Task: estimate the HSE06+D3 result for nitrosyl tetrafluoroborate (#62).
Answer: volume per atom 12.6 Å³/atom

Q: What does optB86b-vdW give for germanium(IV) selenide (#164)?
A: The volume per atom is 23.0 Å³/atom.

Q: What does rev-vdW-DF2 give for Y$_{2}$N (#166)?
A: The volume per atom is 20.6 Å³/atom.

Q: What does r²SCAN give for Cs$_{5}$ScWO$_{10}$B$_{2}$ (#4)?
A: The volume per atom is 21.2 Å³/atom.

Task: estimate the r2SCAN+U result for Ni2VO4F (P21/c).
Answer: volume per atom 12.7 Å³/atom

Q: What does r²SCAN give for Pd3S4 (Fd-3m)?
A: The volume per atom is 18.1 Å³/atom.

Task: estimate the HSEsol result for Rb4LiSn8TeBr3Cl16 (P1).
Answer: volume per atom 29.6 Å³/atom

Q: What does r²SCAN give for Al$_{4}$LaNaSi$_{4}$ (#164)?
A: The volume per atom is 21.6 Å³/atom.

Task: estimate the r2SCAN+U result for CuZnAsO4 (R3).
Answer: volume per atom 13.7 Å³/atom

Task: estimate the r2SCAN+U result for MgVO2 (Fd-3m).
Answer: volume per atom 9.7 Å³/atom

Experimentally, WS2 (R3m) has a volume of 17.74 Å³/atom (diffraction).
Q: What does HSE06+D3 give for tungsten disulphide (#190)?
A: The volume per atom is 17.5 Å³/atom.

Q: What does r²SCAN give for CuMnSi$_{2}$P$_{4}$ (#82)?
A: The volume per atom is 18.6 Å³/atom.

Q: What does r²SCAN give for Sc$_{3}$SeS$_{3}$ (#8)?
A: The volume per atom is 20.7 Å³/atom.

In the lab, FeSi2 (P4/mmm) shows a volume of 12.47 Å³/atom (diffraction).
Q: What does r²SCAN give for tetragonal iron disilicide?
A: The volume per atom is 12.2 Å³/atom.

Q: What does r²SCAN give for Pa2BeB10 (P4/mmm)?
A: The volume per atom is 9.5 Å³/atom.

Task: estimate the r²SCAN result for Ti$_{4}$Sc$_{3}$Ge$_{2}$N$_{10}$ (#164).
Answer: volume per atom 10.8 Å³/atom

Q: What does r²SCAN give for Sn$_{6}$LaCa (#225)?
A: The volume per atom is 27.3 Å³/atom.

Q: What does r2SCAN+rVV10 give for CrSbSe$_{4}$ (#12)?
A: The volume per atom is 24.0 Å³/atom.

Task: estimate the r2SCAN+rVV10 result for GaAl2P3 (R3m).
Answer: volume per atom 20.3 Å³/atom

Measurements on Ba2CoB6O12 (R-3) find a volume of 11.51 Å³/atom (diffraction).
Q: What does r2SCAN+U give for Ba2CoB6O12 (R-3)?
A: The volume per atom is 11.5 Å³/atom.

Task: estimate the r²SCAN result for TaSi$_{2}$N$_{4}$ (#194).
Answer: volume per atom 10.8 Å³/atom

When SrAl2O4 (P21) is measured, the volume is 13.71 Å³/atom (diffraction).
Task: estimate the r²SCAN result for SrAl2O4 (C2).
Answer: volume per atom 13.8 Å³/atom

In the lab, PbI2 (R-3m) shows a volume of 41.84 Å³/atom (diffraction).
Task: estimate the HSE06+D3 result for lead diiodide (#194).
Answer: volume per atom 39.8 Å³/atom

Q: What does r²SCAN give for Ba$_{3}$Si$_{4}$C$_{2}$ (#72)?
A: The volume per atom is 26.9 Å³/atom.